{"compound": "BaPd4Sb4", "space_group": "Cmcm", "system": "(021) surface", "method": "DFT-r2SCAN", "E_vac − E_F [eV]": 4.3}
{"compound": "2H-NbSe2", "space_group": "P63/mmc", "system": "(0001) surface", "method": "DFT-r2SCAN", "E_vac − E_F [eV]": 5.6, "measured": "NbSe2 (P63/mmc): work function = 5.9 eV"}